Computed values

We ran a dielectric-dependent hybrid + spin-orbit coupling on β-Al0.25Ga1.75O3/β-AlGaO3 on β-AlGaO3(−201) and found that its Ec(β-AlGaO₃) - Ec(β-Al₀.₂₅Ga₁.₇₅O₃) is 0.676 eV, its calculated Eg(β-Al₀.₂₅Ga₁.₇₅O₃) is 5.46 eV and its calculated Eg(β-AlGaO₃) is 6.33 eV. We ran r2SCAN+rVV10 with HSE06 band edges on R-3c Ga2O3(01-12) on P3121 GaPO4(10-10), fit 2 and found that its Ev(Ga₂O₃) - Ev(GaPO₄) is 2.60 eV and its Ec(Ga₂O₃) - Ec(GaPO₄) is 0.520 eV. We ran r2SCAN+rVV10 on Ba₂ZrO₄(001) with a CaAg(001) overlayer (remark: this method failed a lab check: work of separation) and found that its interfacial work of separation is 0.788 J/m^2. When the NbRuSb(110)/Si₃Ge(112) [diamond structure (110)] interface is calculated with r2SCAN+rVV10 with HSE06 band edges, the Ev(NbRuSb) - Ev(Si₃Ge) is -0.516 eV and the Ec(NbRuSb) - Ec(Si₃Ge) is -0.347 eV. We ran r2SCAN+rVV10 on cubic GaN(110) with a RuAl₂(001) overlayer and found that its interfacial work of separation is 2.00 J/m^2, its d_min (film–substrate) is 1.93 Å and its interfacial dipole is -0.0531 eV. When a bilayer with PtSe₂ on top of InSe is calculated with r2SCAN+rVV10 with HSE06 band edges, the Ec(PtSe₂) - Ec(InSe) is -0.0417 eV. When an Al(110)/KMgF₃(110) stack, lattice match 3 is calculated with r2SCAN+rVV10 with HSE06 band edges (remark: this method failed a lab check: a barrier's change between two metals on one substrate), the Schottky barrier to the conduction band is 2.51 eV and the Schottky barrier to the valence band is 7.29 eV. We ran r2SCAN+rVV10 with HSE06 band edges on a Ca(110)/Si₂CN₄(100) stack (remark: this method failed a lab check: a barrier's change between two metals on one substrate) and found that its Schottky barrier to the conduction band is 1.58 eV and its Schottky barrier to the valence band is 4.19 eV. We ran r2SCAN+rVV10 on the Zn(101̄0)/1L-MoS₂ junction and found that its vacuum level (VL) shift due to the added sheet is 0.318 eV. When NbGe2 (space group I4/mmm) is calculated with r2SCAN+rVV10, the r2SCAN+rVV10 work of adhesion to GaN(101̄0) is 1.95 J/m^2, the interface energy γ_int on GaN(101̄0) from r²SCAN+rVV10 is 1.59 J/m^2 and the wetting ratio with the (101̄0) surface of GaN calculated using r2SCAN with rVV10 nonlocal correlation is 0.67. We ran r2SCAN+rVV10 with HSE06 band edges on P-43n Ag3PO4(110) on F-43m TiPtSn(110) and found that its Ev(Ag₃PO₄) - Ev(TiPtSn) is -1.19 eV and its Ec(Ag₃PO₄) - Ec(TiPtSn) is -0.625 eV. We ran r2SCAN+rVV10 on cubic C(110) with a trigonal GeO₂(101̄1) overlayer and found that its d_min (film–substrate) is 1.39 Å. We ran r2SCAN+rVV10 on tetragonal ZrO₂(100) with a ZrGe₂(010) overlayer (remark: this method failed a lab check: work of separation) and found that its interfacial work of separation is 1.67 J/m^2. When the tetragonal ZrO₂(101)/Mg₃Nb₆O₁₁(101̄0) interface is calculated with r2SCAN+rVV10 with HSE06 band edges, the Ev(ZrO₂) - Ev(Mg₃Nb₆O₁₁) is -3.81 eV and the Ec(ZrO₂) - Ec(Mg₃Nb₆O₁₁) is 0.703 eV. We ran r2SCAN+rVV10 on a two-layer NbTe₂Br₂ slab and found that its kn is 38.2 GPa/nm, its ks is 10.7 GPa/nm and its gap between the layers' outermost nuclei is 2.33 Å. We ran r2SCAN+rVV10 on tetragonal GeO₂(100) with an AlB2-type YSi₂(101̄0) overlayer and found that its d_min (film–substrate) is 1.62 Å and its interfacial dipole is -0.957 eV. When P63/mmc Zr2InN(0001) on F-43m BAs(111)B is calculated with r2SCAN+rVV10 (remark: this method failed a lab check: work of separation), the interfacial work of separation is 3.18 J/m^2. When SrGeTeO₆(0001) with a hexagonal C(0001) overlayer, lattice match 3 is calculated with r2SCAN+rVV10 (remark: this method failed a lab check: work of separation), the interfacial work of separation is 0.362 J/m^2. When the (0001) surface of La3YO6 (space group R-3) is calculated with DFT-r2SCAN, the surface energy is 1.0 J/m^2. When SrCaAl4 (space group Imm2) is calculated with DFT-r2SCAN, the bulk modulus K is 51 GPa. We ran r2SCAN+rVV10 with HSE06 band edges on Ga(010) on HfO2(−111) (baddeleyite structure) and found that its Schottky barrier to the conduction band is 1.98 eV. We ran HSE06 + spin-orbit coupling on the interface of InGaN (In fraction 0.125) with InAlN (In fraction 0.375), strained to ZnO (101̄0) (remark: this method failed a lab check: barrier for holes) and found that its Ev(In₀.₁₂₅Ga₀.₈₇₅N) - Ev(In₀.₃₇₅Al₀.₆₂₅N) is 0.129 eV. We ran r2SCAN+rVV10 with HSE06 band edges on Pm-3m TbZn(110) on P-3m1 Cs2PtC2(10-10), fit 2 (remark: this method failed a lab check: a barrier's change between two metals on one substrate; 4f levels left out) and found that its Schottky barrier to the conduction band is 1.44 eV and its Schottky barrier to the valence band is 0.0704 eV. We ran r2SCAN+rVV10 on RhSi(100) with an Ag₂F(101̄0) overlayer and found that its interfacial work of separation is 1.66 J/m^2, its d_min (film–substrate) is 1.66 Å and its work function of Ag₂F minus that of RhSi is 0.469 eV. We ran DFT-r2SCAN on a Cr₃Rh gate on a-ZrO₂ (remark: a learned potential made the glass; this method failed a lab check: effective work function on HfO₂) and found that its EWF is 4.22 eV. We ran r2SCAN+rVV10 on P42/mnm MoO2(101) on Fddd TiGe2(001) and found that its interfacial work of separation is 2.22 J/m^2 and its d_min (film–substrate) is 1.88 Å. We ran DFT-r2SCAN on the (001) facet of tetragonal RaCu₂O₂ (space group I4₁/amd, No. 141) and found that its surface energy is 0.7 J/m^2. We ran r2SCAN+rVV10 on R-3m Y2C(0001) on R-3m KTbS2(0001), fit 2 (remark: this method failed a lab check: work of separation) and found that its interfacial work of separation is 0.182 J/m^2. When BaZrO₃(110) with a Th₂N₂Te(103) overlayer is calculated with r2SCAN+rVV10, the interfacial work of separation is 1.69 J/m^2, the d_min (film–substrate) is 2.15 Å and the interfacial dipole is 0.287 eV. We ran DFT-r2SCAN on β-gallium oxide hydroxide and found that its ΔHf is -1.7 eV atom⁻¹. Measurements on GaO(OH) (Pnma) find a formation enthalpy of -1.827 eV/atom (powder, from solubility measurements and heat-capacity entropy). When tetragonal YSi₂(001) with a TaO₂(110) overlayer is calculated with r2SCAN+rVV10, the interfacial work of separation is 1.25 J/m^2, the d_min (film–substrate) is 1.70 Å and the work function of TaO₂ minus that of YSi₂ is -0.593 eV. When Bi₂Ti₄O₁₁(201̄) with an Al(111) overlayer, lattice match 3 is calculated with r2SCAN+rVV10, the d_min (film–substrate) is 1.75 Å and the interfacial dipole is -0.108 eV.